PBEsol run on AlB3As4 (R3m), at 16 GPa finished: average volume per atom = 14 Å³ per atom
PET-OMat-S (machine-learned potential) run on K3P (P63/mmc), under biaxial strain of +1.2% in the (0001) plane finished: average volume per atom = 37 Å³ per atom
rVV10 run on H2Mg2O3 (P-3m1) finished: average volume per atom = 9 Å³ per atom
PBEsol run on Rb2BaMgSb2 (P-4m2) finished: average volume per atom = 41 Å³ per atom
PBEsol run on La3As2S (Immm) finished: average volume per atom = 27 Å³ per atom
MACE-MPA-0 (machine-learned potential) run on PdPtSb2 (P-3m1) finished: average volume per atom = 21 Å³ per atom
PBEsol run on ZnSnF6 (R-3) finished: average volume per atom = 14 Å³ per atom [expt.: volume 13.55 Å³/atom (diffraction)]
r2SCAN run on A15 V3Ni finished: average volume per atom = 12 Å³ per atom
HSE06 run on ordered In0.5Al0.25Ga0.25P0.75As0.25 (Cm) finished: average volume per atom = 24 Å³ per atom
HSE06 run on SrAu2AlSn (Imm2) finished: average volume per atom = 23 Å³ per atom
MACE-MPA-0 (machine-learned potential) run on CaS2 (C2/c) finished: average volume per atom = 23 Å³ per atom
optB88-vdW run on NbW2S4Te2 (Cm), at 4.5 gigapascals finished: average volume per atom = 20 Å³ per atom
r2SCAN run on YbPt2Si2 (I4/mmm) finished: average volume per atom = 17 Å³ per atom
TPSS run on Al4N3P (Pm), +1.5% biaxial strain in the (001) plane finished: average volume per atom = 13 Å³ per atom
PBEsol+D3(BJ) run on MgCd5Te6 (Pm) finished: average volume per atom = 33 Å³ per atom
r2SCAN run on SrMgGa4 (P-6m2) finished: average volume per atom = 21 Å³ per atom